Calculated properties

the study of adsorption in HSE06 (starting from r2SCAN's structures) gives the (010) surface plane of Ag4HgGe2S7 (space group Cc) an adsorption energy of CO by HSE06 of -0.28 eV.

r2SCAN gives KCu2NbSe4 (space group Ama2) a volume of 26.1 Å³ per atom. In experiments on it, the volume is 25.42 Å³/atom (diffraction).

r2SCAN gives the (010) surface plane of InOsO4 (space group P21/c) a surface energy of 1.43 J/m².

r2SCAN gives NbW2Mo (space group Immm) a bulk modulus of 271 GPa.

r2SCAN predicts that Ba2CoO4 (space group Pnma) has a largest atomic moment of 2.90 μB, a magnetisation of 0.00 T and a lead of parallel spins over the best other order of -19 meV per magnetic atom. Experimentally, Ba2CoO4 (monoclinic, P21/c) has an ordered moment of 2.69 μB (single crystal, for Co, 5 K, single-crystal neutron diffraction).

r2SCAN gives Zn7Au(O2)8 (space group P-1) a net magnetic moment of 0.00 μB per atom.

r2SCAN predicts that the (312) surface plane of Fe2BeSi (space group I4/mmm) has a surface energy of 2.32 J/m².

r2SCAN, against HSE06's band edges predicts that Mn at the Mg position (Mn_Mg) in inverse spinel MgIn2O4 (space group P4122) has a defect's deepest level, from the nearer band edge of 0.96 eV.

r2SCAN+U predicts that pyrochlore Y2Ru2O7 has a formation energy of -2.46 eV per atom.

r2SCAN+rVV10 gives DySbTe2Se (space group R3m) a volume of 30.8 Å³ per atom.

r2SCAN gives the (023) surface plane of V2Cr2C3 (space group Cmcm) a work function of 4.09 eV.

r2SCAN+rVV10 predicts that CuCdAlS3 (space group Cm) has a calculated band gap of 1.10 eV.

r2SCAN+rVV10 predicts that Ho5BiTe5 (space group C2/m) has a bulk modulus of 56 GPa.

r2SCAN gives Ta4Ni2N (space group Fd-3m) a shear modulus of 127 GPa and a Young's modulus of 328 GPa.

r2SCAN+rVV10 gives La5HgTe4 (space group I4/m) a formation energy of -1.60 eV per atom.

r2SCAN predicts that the (0001) surface plane of YZrCo7 (space group R-3m) has a surface energy of 2.21 J/m².

r2SCAN gives C15 ScNi2 a mean energy of a set of vacancies of 1.57 eV.

r2SCAN+rVV10 predicts that the (10-2) surface plane of Zn3O(SO4)2 (space group P21/m) has an ionization potential of 7.66 eV.

HSE06 gives MgGaF5 (space group C2221) a calculated band gap of 8.34 eV.

HSE06 with spin-orbit coupling where it matters, at 300 K predicts that GaAlP2 (space group P-4m2) has a density-of-states mass of the holes in HSE06 of 0.94 mₑ.

HSE06 predicts that orthorhombic Ag2CrO4 has a formation energy of -0.90 eV per atom. As measured, Ag2CrO4 (Pnma) has a formation enthalpy of -1.092 eV/atom (298 K).

r2SCAN gives Mn5Ga2Si (space group Cmcm) (remark: the magnetic order is undecided) a largest atomic moment of 3.64 μB, a magnetisation of 0.00 T, a size of the spin polarisation at Fermi level of 0.00 % and a lead of parallel spins over the best other order of -3 meV per magnetic atom.

r2SCAN gives Y4CO3 (space group Pm-3m) a bulk modulus of 154 GPa.

r2SCAN predicts that TbPd3Au2 (space group Cmmm) has a volume of 17.3 Å³ per atom.

r2SCAN predicts that a dilute In solute in VB3 (space group C2/m) has a heat of solution of In of 5.39 eV, a heat of solution of In at saturation of 5.39 eV and a change of volume by one atom of In of 13.8 Å³.

HSE06, as a correction to r2SCAN+rVV10 predicts that the (10-12) surface plane of Ba2CaO3 (space group P-3m1) has an ionisation energy by HSE06 of 4.17 eV and an electron affinity by HSE06 at the most stable face of 0.52 eV.

r2SCAN gives a neutral S vacancy (V_S) in CuZr4S8 (space group F-43m) a change of the net moment by a vacancy of 0.00 μB.

HSE06 gives Ba7BeGe8O24 (space group P1) a calculated least direct gap of 5.29 eV, a calculated band gap with spin-orbit coupling of 5.28 eV, a density of 4.66 g/cm³ and an energy above competing phases of 58 meV/atom.

HSE06 predicts that Cu2CdGeSe3S (space group Cm) has a net magnetic moment of 0.00 μB per atom.

r2SCAN gives Sc3SbS (space group C2/c) a surface energy of the lowest termination of the easiest face of 0.81 J/m² and a work function of the lowest termination of the easiest face of 3.35 eV.

r2SCAN gives MgNiSb2 (space group P-3m1) a formation energy of -0.27 eV per atom.

r2SCAN+rVV10 gives the (20-1) surface of Ba3Mg2Bi4 (space group C2/m) a surface energy of 0.50 J/m².